First-principles data

DFT-PBEsol run on rock-salt lithium bromide finished: theoretical bandgap = 4.87 eV; vs experimental value: band gap = 7.95 eV (NaCl structure)
LDA (VWN) run on monoclinic IrPt3GeSi3 (Pm) finished: electronic DOS in a window of about ±0.2 eV centered on the Fermi energy = 0.247 states/eV per atom
DFT-PBEsol run on hexagonal lanthanum oxide finished: static dielectric constant = 26.2; vs experimental value: static permittivity = 30 (hexagonal)
PET-OMat-S (machine-learned potential) run on Ta3AlC2 MAX phase, biaxially strained by +1.2% in the (10-10) plane finished: V/N = 13.6 Å³/atom; vs experimental value: unstrained Ta3AlC2 (P63/mmc): volume = 13.18 Å³/atom (293 K, diffraction)
MACE-MPA-0 (machine-learned potential) run on Ca2HfZrO6 (P4/mmm) finished: ΔEf = -3.31 eV/atom
PBE+D3 run on rhombohedral antimony telluride (Sb2Te3) (R-3m), at 1 GPa finished: lowest optical-branch frequency at the BZ center (negative for an imaginary mode) = 54.52 1/cm
SevenNet-l3i5 (machine-learned potential) run on trigonal Cr2MnSb3 (P-3m1), biaxially strained by +0.5% in the (0001) plane finished: E_strained − E_unstrained = 0.298 meV/atom, mean in-plane normal stress in the tension-positive convention = 0.495 GPa
DFT-r2SCAN run on monoclinic TaSnSe4 (P2/m), +4.5% axial strain in the [001] direction finished: density of states at the Fermi energy = 0.472 states/eV per atom
RPBE run on rhombohedral Pt3Zn3Ge2 (R3m), keeping the Pt3Zn3Sn2 lattice finished: electronic DOS in a window of about ±0.2 eV centered on the Fermi energy = 0.453 states/eV per atom
DFT (LDA) run on GdCu (Pm-3m), at 4 GPa finished: spin polarization near EF = -8.24 %, max. atomic spin moment ms = 6.940 Bohr magnetons
DFT-PBE run on tetragonal rutile tin dioxide, biaxially strained by +1% in the (001) plane finished: E_strained − E_unstrained = 1.780 meV/atom, mean in-plane normal stress in the tension-positive convention = 2.517 GPa
DFT-PBE run on tetragonal lutetium tantalate (LuTaO4) (P-4m2), at 15 GPa finished: ΔV/V0 = -7.081 %
DFT-PBE run on rhombohedral Ta5CO4 (R-3m), at 3 GPa finished: electronic DOS in a window of about ±0.2 eV centered on the Fermi energy = 0.457 states/eV per atom
DFT-PBEsol run on SnHf3C2Ge2 (Pmm2) finished: electronic DOS in a window of about ±0.2 eV centered on the Fermi energy = 0.471 states/eV per atom
DFT-r2SCAN run on orthorhombic AuIn4 (Ccce) finished: D_calc = 8.763 g cm⁻³, average nearest-neighbour interatomic distance = 2.857 angstrom, cell parameter a = 6.423 angstrom, unit cell dimension b = 12.06 angstrom, unit-cell edge length c = 6.421 angstrom, avg. NN distance at the In site (4 neighbors) = 2.973 angstrom
DFT-PBEsol run on tetragonal perovskite barium titanate (remark: doubtful) finished: linear birefringence (e-ray index minus o-ray index) = -0.161; vs experimental value: size of the birefringence = 0.07 (single crystal)
PBE+D3 run on NaMgF3 (Pnma), +1.5% uniaxial strain along [100] finished: V/N = 11.9 Å³/atom; vs experimental value: unstrained NaMgF3 (Pnma): volume = 11.28 Å³/atom (diffraction)
DFT-r2SCAN run on KLaTi2O6 (Amm2) finished: theoretical min. direct gap = 2.913 eV
PET-OMat-S (machine-learned potential) run on rhombohedral NaAg4Sb2 (R-3m), +1.5% axial strain in the [1-100] direction finished: V/N = 23.5 Å³/atom
DFT-r2SCAN run on wurtzite Si0.5Ge0.5 (P6_3mc) finished: relative energy E_rel (reference: Cm structure) = 5.14 meV/atom
DFT-r2SCAN run on orthorhombic ordered Ti0.25Zr0.75O2 (Pmmm) finished: ΔEf = -3.50 eV/atom
BLYP run on trigonal Sn7Si5 (P3m1), -1.2% axial strain in the [11-20] direction finished: theoretical bandgap = 0.00 eV
MACE-MPA-0+D3(BJ) (machine-learned potential) run on Ga2TeSe (R3m), -0.5% biaxial strain in the (0001) plane finished: lowest optical-branch frequency at the BZ center (negative for an imaginary mode) = 51.40 1/cm
DFT (LDA) run on Ge2SeTe, sheet, +6% biaxial strain in its plane finished: electron band mass = 0.35 mₑ
GFN1-xTB (tight binding) run on orthorhombic boron phosphide (BP) (Fmm2) finished: V/N = 16.1 Å³/atom; vs experimental value: BP (F-43m): volume = 11.77 Å³/atom (diffraction)
PBE+D3(BJ) run on hexagonal NbSnS2Se2 (P-6m2), at 6 GPa finished: cell parameter a = 3.432 angstrom, unit-cell edge length c = 11.40 angstrom, D_calc = 6.193 g cm⁻³, average nearest-neighbour interatomic distance = 2.572 angstrom, avg. NN distance at the Sn site (6 neighbors) = 2.567 angstrom
AM05 run on rhombohedral ZrSiC2 (R3m) finished: orientationally averaged effective hole mass (harmonic average) = 0.787 mₑ
optB86b-vdW run on trigonal ordered W0.5Mo0.5SSe (P3m1), +1.5% biaxial strain in (0001), no Poisson relaxation finished: theoretical bandgap = 0.61 eV; vs experimental value: W0.5Mo0.5SSe (alloy, P63/mmc): optical gap = 1.74 eV (nanostructure, UV-Vis absorbance)
DFT-r2SCAN run on tetragonal CrTiHfN3 (I4mm) finished: electronic DOS in a window of about ±0.2 eV centered on the Fermi energy = 0.358 states/eV per atom, spin polarization near EF = 2.19 %, max. atomic spin moment ms = 2.764 Bohr magnetons
PET-OMat-S (machine-learned potential) run on InAl2N3 (Cmc21), -0.75% uniaxial strain along [001] finished: E_strained − E_unstrained = 0.489 meV/atom, stress along the uniaxial loading direction (positive for tension) = -1.690 GPa
DFT-PBE run on Dy4La3Fe16 (I-42m) (remark: 4f levels left out) finished: theoretical k-mesh bandgap (can be wider than the actual bandgap, values under 0.1 eV given as 0) = 0.00 eV
DFT-PBE run on ordered WS0.5Se1.5, isolated sheet, -0.5% equibiaxial in-plane strain finished: E_strained − E_unstrained = 0.889 meV/atom, mean in-plane stress (σxx + σyy)/2 (negative in compression) = -0.772 N/m